Calculated properties

Q: What does GGA-PBE give for Cd2PbP2 (space group P-4m2)?
A: The formation enthalpy is 0.12 eV atom⁻¹.

As measured, MnS2 (Pa-3) has a formation enthalpy of -224 kJ/mol (298 K).
Q: What does LDA give for MnS2 (space group Pnnm) (remark: not the ground state; doubtful: it includes the strain energy of another functional's geometry)?
A: The formation enthalpy is -0.86 eV atom⁻¹.

Task: estimate the GGA-PBE result for Ti2GeO6 (space group C2).
Answer: formation enthalpy -2.56 eV atom⁻¹

Q: What does PW91 give for NaScHf2O6 (space group I-42m) (remark: doubtful: it includes the strain energy of another functional's geometry)?
A: The formation enthalpy is -3.22 eV atom⁻¹.

Q: What does revTPSS give for VW2Mo3C6 (space group P3m1) (remark: doubtful: it includes the strain energy of another functional's geometry)?
A: The formation enthalpy is -0.24 eV atom⁻¹.

Task: estimate the GGA-PBEsol result for ordered Na0.5Li0.5Ga4 (space group C2/m).
Answer: formation enthalpy -0.14 eV atom⁻¹

Q: What does optB86b-vdW give for MnPtPdNi (space group Pmmm)?
A: The formation enthalpy is -0.20 eV atom⁻¹.

Task: estimate the GGA-PBEsol result for MgIn2SiO6 (space group I4/m) (remark: doubtful: it includes the strain energy of another functional's geometry).
Answer: formation enthalpy -2.07 eV atom⁻¹

Task: estimate the GGA-PBEsol result for NaLiSb2Se4 (space group Cm).
Answer: formation enthalpy -0.62 eV atom⁻¹

Task: estimate the PET-OMat-S (machine-learned potential) result for GeGa2Se2Te2 (space group I-4m2).
Answer: formation enthalpy -0.15 eV atom⁻¹

Task: estimate the GGA-PBE result for ordered Hf0.25Zr0.5Ti0.25N (space group Pmm2) (remark: doubtful: it includes the strain energy of another functional's geometry).
Answer: formation enthalpy -1.69 eV atom⁻¹

Task: estimate the PET-OMat-S (machine-learned potential) result for Sn3Ta3C4Ge2 (space group P3m1) (remark: doubtful: it includes the strain energy of another functional's geometry).
Answer: formation enthalpy 0.50 eV atom⁻¹

Q: What does r²SCAN give for BaPdS2 (space group Imma)?
A: The formation enthalpy is -1.24 eV atom⁻¹.

Q: What does MACE-MPA-0 (machine-learned potential) give for Zn3SSe2 (space group P-3m1)?
A: The formation enthalpy is -0.45 eV atom⁻¹.

Q: What does r²SCAN give for HfCrN2 (space group P4/mmm) (remark: doubtful: it includes the strain energy of another functional's geometry)?
A: The formation enthalpy is -1.43 eV atom⁻¹.

Task: estimate the LDA result for RuMnS4 (space group Cmmm) (remark: not the ground state; doubtful: it includes the strain energy of another functional's geometry).
Answer: formation enthalpy -0.54 eV atom⁻¹

Task: estimate the GGA-PBEsol result for AgAu3S2 (space group C2/m) (remark: doubtful: it includes the strain energy of another functional's geometry).
Answer: formation enthalpy 0.17 eV atom⁻¹

Task: estimate the PBE+D3(BJ) result for NaLiNbS2 (space group P3m1).
Answer: formation enthalpy -0.97 eV atom⁻¹

Task: estimate the PBE+D3(BJ) result for LuTe (space group P-6m2).
Answer: formation enthalpy -1.17 eV atom⁻¹

Task: estimate the GGA-PBEsol result for Fe2PtNi5 (space group Pmm2).
Answer: formation enthalpy -0.11 eV atom⁻¹

Task: estimate the PET-OMat-S+D3(BJ) (machine-learned potential) result for BiTaBr8 (space group P2/m).
Answer: formation enthalpy -1.04 eV atom⁻¹

Task: estimate the PBE+D3(BJ) result for In2GaSb3 (space group P3m1).
Answer: formation enthalpy -0.07 eV atom⁻¹

Task: estimate the PET-MAD-S 1.6 (machine-learned potential) result for Lu2ScCd9 (space group P-3m1).
Answer: formation enthalpy -0.22 eV atom⁻¹

Q: What does PET-MAD-S 1.6 (machine-learned potential) give for SrSnSe2 (space group Fd-3m)?
A: The formation enthalpy is -1.36 eV atom⁻¹.

Q: What does LDA give for TiSnPtSe6 (space group Cm) (remark: doubtful: it includes the strain energy of another functional's geometry)?
A: The formation enthalpy is -0.61 eV atom⁻¹.

Task: estimate the AM05 result for AuSbSe2 (space group P3m1).
Answer: formation enthalpy 0.19 eV atom⁻¹

Q: What does GGA-PBE give for Sr4Ni3Au6Hg13 (space group P-6m2)?
A: The formation enthalpy is -0.23 eV atom⁻¹.

Q: What does LDA give for TaPt2Se6 (space group P-3m1) (remark: doubtful: it includes the strain energy of another functional's geometry)?
A: The formation enthalpy is -0.49 eV atom⁻¹.

Q: What does r²SCAN give for AgCuIn4 (space group I422)?
A: The formation enthalpy is -0.01 eV atom⁻¹.

Q: What does MACE-MPA-0+D3(BJ) (machine-learned potential) give for ordered ZnSe0.4Te0.6 (space group Cm)?
A: The formation enthalpy is -0.49 eV atom⁻¹.

Measurements on MoTe2 (P21/m) find a formation enthalpy of -84 kJ/mol (powder, 298.15 K, quoted from O'Hare and Hope).
Q: What does r2SCAN+rVV10 give for MoTe2 (space group Pa-3) (remark: doubtful: it includes the strain energy of another functional's geometry)?
A: The formation enthalpy is -0.06 eV atom⁻¹.

Task: estimate the GGA-PBE result for SnHfSiO6 (space group P2221) (P2221 order with 0% unlike pairs).
Answer: formation enthalpy -2.46 eV atom⁻¹